DFT results

According to G₀W₀@r²SCAN, Se1 Te2 (#186) has a theoretical band gap by G0W0 to which the spectrum is moved of 0.72 eV and a theoretical band gap by G0W0 of 0.72 eV. According to G₀W₀@r²SCAN, InGa3N4 (indium gallium nitride) (#8) has a theoretical band gap by G0W0 to which the spectrum is moved of 2.34 eV and a theoretical band gap by G0W0 of 2.34 eV. Experiment gives In0.25Ga0.75N (alloy, wurtzite, P63mc) a band gap of 2.71 eV (film, spectroscopic ellipsometry).